Simulation summary

Within DFT-PBEsol, the (100) surface of BiCuSeO [P4/nmm] (7.8 Å film) is found to have a conduction band minimum below the vacuum level of 3.79 eV.

Within PBE+D3, magnesium telluride [F-43m] is found to have a computed widest gap in the density of states around E_F of 2.495 eV and a computed HOMO-LUMO energy gap ΔE_HL of 2.495 eV. In the lab, it shows a band gap of 3.5 eV (quoted in the Experimental column of Table 1).

HfSn3Se8 [P-3m1] was studied in PBE+D3(BJ), where its volume per atom equals 25.3 A^3/atom.

Within DFT-PBE, L21 NbRu2Al is found to have a computed band-gap energy of 0.00 eV.

Within DFT-r2SCAN, a rock salt aluminium nitride(110) slab (film 10.0 angstroms in thickness) is found to have an E_vac − E_VBM of 4.72 eV. In the lab, AlN (P63mc) shows an ionisation energy of 9.5 eV (air-exposed epitaxial film, unchanged after sputter and anneal, synchrotron ARUPS).

The (100) surface of Hf3Si2 [P4/mbm] (3.5 Å film) was studied in DFT-r2SCAN, where its density of states within about 0.2 eV of the Fermi energy equals 1.078 states/eV per atom.

Within DFT-PBE, the (100) surface of HfO2 [P42/nmc] (9.0 Å film) is found to have an E_vac − E_VBM of 5.02 eV.

Within PW91, a TiPtSi(001) slab [Pnma] (film 7.4 angstroms in thickness) (remark: doubtful: it includes the strain energy of another functional's geometry) is found to have a surface energy σ of 2.31 J m-2.

a LiBaBi(11-20) slab [P-6m2] (film 12.1 angstroms in thickness) was studied in DFT-PBE, where its conduction band minimum below the vacuum level equals 2.85 eV.

Within DFT-r2SCAN, Cs4Cd3PbBr12 [Im-3m] is found to have an enthalpy of formation of -1.59 eV/atom.

A neutral Au vacancy in ThAu [Cmcm] (under +1.5% of biaxial strain in the (001) plane, 24-atom cell, Au-rich) was studied in PET-MAD-S 1.6 (machine-learned potential), where its E_form equals 2.30 eV.

Within SevenNet-l3i5 (machine-learned potential), GaAl3As4 [Cm] is found to have an enthalpy of formation of -0.46 eV/atom.

Within PBE+D3, AgHg3Li12 [Pm-3m] is found to have a density of states within about 0.4 eV of the Fermi energy of 0.427 states/eV per atom.

A (110) film of CoSi2 (about 8 Å thick, with W for the outermost Si) was studied in DFT-PBEsol, where its mean nearest-neighbor separation equals 2.313 Å, its out-of-plane distance between the outermost atoms equals 6.100 Å and its minimum distance d_min from a substitution site to any atom in the rest of the slab equals 2.362 Å.

ordered In0.6Ga0.4P0.6Sb0.1As0.3 [Pm] was studied in DFT-PBE, where its enthalpy of formation equals -0.23 eV/atom.

Within DFT-PBEsol, PdNiSi2 [Pmn21] is found to have a density of states within about 0.4 eV of the Fermi energy of 0.306 states/eV per atom.